Simulation summary

Within r2SCAN+D3(BJ), a freestanding sheet of BiSbSe3 [R3m, rhombohedral] (1 layer) (remark: doubtful) is found to have an ionization energy of 5.8 eV.
Within LDA, WMoS2Se2 [P3m1] is found to have a calculated widest gap near the Fermi level of 0.551 eV and a calculated gap between filled and empty levels of 0.551 eV. Measurements on WMoS2Se2 (alloy, P63/mmc) find an optical gap of 1.74 eV (nanostructure, UV-Vis absorbance).
MgZnSnGeO6 [R3] was studied in PBEsol, where its mean electron effective mass equals 0.25 m_e.
A neutral O interstitial in BP [P-6m2] (36-atom cell, P-rich) was studied in PBEsol (remark: doubtful: it includes the strain energy of another functional's geometry), where its formation energy equals -1.3 eV.
Within r2SCAN+D3(BJ), a sheet of β-InSe [P63/mmc] (1 layer) (remark: doubtful: it includes the strain energy of another functional's geometry) is found to have a formation energy of -0.6 eV/atom.
Within PBE, the (001) face of tetragonal WSi2 [I4/mmm, tetragonal] (11.8 Å film) is found to have a mean distance to the nearest neighbour of 2.577 Å, a distance between the film's outermost nuclei of 10.36 Å and a shortest distance between two atoms of 2.550 Å.
A neutral missing Ti atom in BaTi2Sb2S [P4/mmm, tetragonal] (24-atom cell, from the pure elements) was studied in PBEsol, where its formation energy equals 0.6 eV.
Al on the Sn site in AgSn2 [Fm-3m, cubic] (1 in 16) was studied in r²SCAN, where its substitution energy equals 0.1 eV.
TiNbW2S4Se4 [P-6m2, hexagonal] was studied in PBE+D3(BJ), where its density of states within about 0.4 eV of the Fermi level equals 0.448 states/eV per atom.
Fe on the W site in W2B [I4/mcm, tetragonal] (under -2% of biaxial strain in the (001) plane, 1 in 16) was studied in BLYP, where its density of states within about 0.4 eV of the Fermi level equals 0.553 states/eV per atom, its spin polarisation near the Fermi level equals -7.77 %, its net spin moment of the cell equals 1.208 μB and its largest spin moment on one atom equals 1.248 μB.
The (11-20) face of NaSnS2 [R-3m, rhombohedral] (7.7 Å film) was studied in PBEsol, where its electron affinity equals 3.7 eV.
The (001) face of Nb [Im-3m, cubic] (19.6 Å film) was studied in LDA, where its density of states within about 0.2 eV of the Fermi level equals 1.270 states/eV per atom.
The (11-20) face of MgHg2S2Se [P3m1, trigonal] (6.4 Å film) was studied in PBE+D4, where its electron affinity equals 4.5 eV.
PbSb2O6-type CaSb2O6 [P-31m, trigonal] was studied in PBEsol+D3(BJ) (remark: doubtful: it includes the strain energy of another functional's geometry), where its formation energy equals -2.1 eV/atom.
ilmenite LiNbO3 was studied in GLLB-SC, where its calculated band gap equals 6.6 eV. Measurements on LiNbO3 (R3c) find an optical gap of 3.85 eV (optical absorption).
Within PBEsol, the (010) face of InGa4P3As2 [Cm, monoclinic] (5.9 Å film) is found to have a surface energy of 0.8 J/m2.
Within PBEsol, Fe substituting for W (next to 2 Mo and 6 W) in TaW5Mo2 [Pm] (1 in 20) (remark: doubtful) is found to have a net spin moment of the cell of 2.319 μB.
Within PBEsol, a (110) film of InN (about 8 Å thick, with Sc for the outermost In) (remark: doubtful) is found to have a work function of 3.3 eV.
Within WC, the (001) face of fcc Ni (5.3 Å film) (remark: doubtful: it includes the strain energy of another functional's geometry) is found to have a surface energy of 2.6 J/m2. When Ni (Fm-3m) is measured, the mean surface energy is 1.9 J/m² (at high temperature, weighted wire creep).
Ni5Pd3Ag2Cu2In4 [Cm, monoclinic] was studied in PBEsol, where its density of states within about 0.4 eV of the Fermi level equals 0.547 states/eV per atom and its energy of mixing from Ni4AgCuIn2 and Pd4AgCuIn2 in the Pm structure equals 12.48 meV/atom.
Within PBEsol, a neutral Al vacancy in GaAlN2 [P3m1] (under +0.5% of biaxial strain in the (0001) plane, 36-atom cell) is found to have a net spin moment of the cell of 3 μB and a largest spin moment on one atom of 0.446 μB.
The (11-20) surface of GaAlNAs [P3m1] (3.6 Å film) was studied in PBEsol+D3, where its ionization energy equals 5.5 eV.
The (11-20) face of AlBP2 [P3m1, trigonal] (10.5 Å film) was studied in PBEsol, where its ionization energy equals 4.8 eV.
Neutral interstitial As in In2SbAs [P-4m2, tetragonal] (32-atom cell) was studied in PBE0, where its calculated widest gap near the Fermi level equals 1.102 eV, its calculated gap between filled and empty levels equals 1.102 eV, its net spin moment of the cell equals 1 μB and its largest spin moment on one atom equals 0.056 μB. In experiments on InAs0.50Sb0.50 (alloy, zinc blende, F-43m), the band gap is 0.11 eV (film, 5 K, magneto-infrared transmission).
Within PBE+D3(BJ), a freestanding sheet of 1T-SnSSe (1 layer) is found to have a cleavage energy of 0.3 J/m2.
Within PBE, the (10-10) face of LiC6 [P6/mmm, hexagonal] (11.2 Å film) (remark: doubtful: it includes the strain energy of another functional's geometry) is found to have a surface energy of 3.8 J/m2.
The (11-20) surface of Y2ScAlN4 [R3m] (6.5 Å film) was studied in PET-OMAD-S (machine-learned potential), where its surface energy equals 1.9 J/m2.
Within r²SCAN, O on the N site in willemite-II Si3N4 (6.25% O) (remark: doubtful) is found to have a net spin moment of the cell of 0.343 μB and a largest spin moment on one atom of 0.020 μB.
Within PBE+D3(BJ), a freestanding sheet of In2SeS [Cm, monoclinic] (1 layer) (remark: doubtful) is found to have an electron affinity of 4.4 eV.
ZnSiO3 [C2/m, monoclinic] was studied in PBE, where its shear modulus (Hill average) equals 59.69 GPa and its Young's modulus (Hill average) equals 159.8 GPa.
The (11-20) surface of GaInO3 [R3c] (5.3 Å film) was studied in HSE06@PBE, where its electron affinity equals 5.2 eV.
PbHfS3 [Pnma, orthorhombic] was studied in PBE, where its volume equals 25 Å³/atom. Experiment gives it a volume of 23.40 Å³/atom (diffraction).